crystal & symmetry & experiment & theory & energy of formation [eV/atom] \\
\hline
Fe$_{4}$NaGe$_{2}$ & No. 136 & - & r2SCAN & 0.06 \\
PaGdO$_{4}$ & No. 141 & - & r2SCAN & -3.97 \\
Mg$_{3}$Lu$_{2}$O$_{6}$ & No. 12 & - & r2SCAN & -3.24 \\
RhNaSi$_{2}$O$_{6}$ & No. 15 & - & r2SCAN & -2.35 \\
Al$_{4}$Zn$_{7}$Cd$_{3}$Se$_{15}$ & No. 8 & - & r2SCAN & -0.84 \\
V$_{6}$Sc$_{4}$C$_{9}$ & No. 12 & - & r2SCAN & -0.61 \\
cubic cadmium(II) sulfide & No. 216 & formation enthalpy = -147.6 kJ/mol (powder, 298 K, oxide melt drop solution calorimetry) & r2SCAN+rVV10 & -0.79 \\
Hg$_{2}$Ta$_{3}$Sc$_{2}$C$_{4}$ & No. 166 & - & r2SCAN & -0.66 \\
Lu$_{3}$La$_{2}$Na & No. 164 & - & r2SCAN & 0.08 \\
SrLaSiO3N & Pnma & - & r2SCAN & -2.88 \\
Zr$_{4}$HfC$_{4}$ & No. 87 & - & r2SCAN & -0.94 \\
Sr2InRuO6 & Cm & - & r2SCAN & -2.17 \\
W$_{2}$RbO$_{6}$F & No. 5 & - & r2SCAN+rVV10 & -2.49 \\
Cu$_{4}$Te$_{2}$SCl & No. 121 & - & r2SCAN & -0.27 \\
perovskite CrInO$_{3}$ & - & - & r2SCAN+U & -2.12 \\
Zr$_{7}$HfSi$_{10}$Se$_{2}$ & No. 38 & - & r2SCAN & -0.93 \\
Ga$_{3}$Fe$_{9}$Ti$_{4}$ & No. 221 & - & r2SCAN & -0.20 \\
Sr$_{2}$TeBr$_{2}$ & No. 166 & - & r2SCAN+rVV10 & -2.23 \\
CeGe7O16 & P1 & - & r2SCAN & -1.92 \\
ZnSiO$_{4}$H$_{2}$ & No. 13 & - & r2SCAN+D4 & -1.90 \\
ScTlO$_{2}$ & No. 166 & - & r2SCAN+rVV10 & -2.53 \\
PdRbCsGe$_{2}$ & No. 2 & - & r2SCAN+rVV10 & -0.24 \\
PdMg$_{2}$Li & No. 225 & - & r2SCAN & -0.45 \\
AuPt$_{3}$ & No. 164 & - & r2SCAN & 0.01 \\
Rb$_{2}$B$_{3}$C$_{22}$ & No. 65 & - & r2SCAN & -0.07 \\
K$_{8}$HC$_{13}$O(OH)$_{7}$ & No. 2 & - & r2SCAN+rVV10 & -0.91 \\
ZnSnP$_{2}$ (zinc tin phosphide) & No. 164 & ZnSnP2 (I-42d): formation enthalpy = -86.6 kJ/mol & r2SCAN & -0.17 \\
Nb$_{2}$Hg$_{2}$O$_{7}$ pyrochlore & - & - & r2SCAN & -2.01 \\
Ti2NbOs2Au2 & I4/mmm & - & r2SCAN & -0.41 \\
AlCuLi & No. 164 & - & r2SCAN & -0.14 \\
HfNiO$_{3}$ & No. 161 & - & HSE06 & -2.73 \\
Si$_{2}$BC$_{2}$P & No. 36 & - & r2SCAN & -0.17 \\